Calculated properties

strontium peroxide [#63], [001] axis strained uniaxially by +0.75%
functional: GW (G₀W₀@HSE06)
calculated E_g (direct): 6.238 eV

Ga2AlNP2 [#119], (001)-plane biaxial strain: -3.6%
functional: MN15-L
calculated E_g (direct): 0.739 eV

LuHAt2 [#194], external pressure of 2 GPa
functional: rVV10
calculated E_g (direct): 2.550 eV

ordered ZnSn0.5Ge0.5P2 [#82], +2.4% shear deformation between [100] and [001]
functional: PBEsol+D3(BJ)
calculated E_g (direct): 0.967 eV

Al3B2As5 [Imm2], -1.5% biaxial strain in the (100) plane
functional: PBE0
calculated E_g (direct): 2.175 eV

Rb3AuI2 [#139]
functional: DD-r2SCANH
calculated E_g (direct): 4.850 eV

BaSrAgBi [#216], external pressure of 6 GPa
functional: HSE
remark: doubtful: the gap is so narrow that the bands may be crossed or inverted
calculated E_g (direct): 0.706 eV

Cs4RbCuO2Te [#123], +2.25% shear deformation between [110] and [001]
functional: evGW0@r2SCAN
calculated E_g (direct): 1.970 eV

ilmenite-type zinc metastannate [#148]
functional: HISS
calculated E_g (direct): 4.743 eV
experiment: band gap = 3.7 eV (powder, optical absorption)

BeAg2TiSe4 [#121]
functional: PBEsol+U
calculated E_g (direct): 1.197 eV

Ti2Rh2AsP [P-4m2]
functional: HSE
calculated E_g (direct): 1.627 eV

InTe [R-3m]
functional: HSE06+D3(BJ)
calculated E_g (direct): 0.914 eV
experiment: InTe (I4/mcm): band gap = 0.22 eV (polycrystal, optical absorption)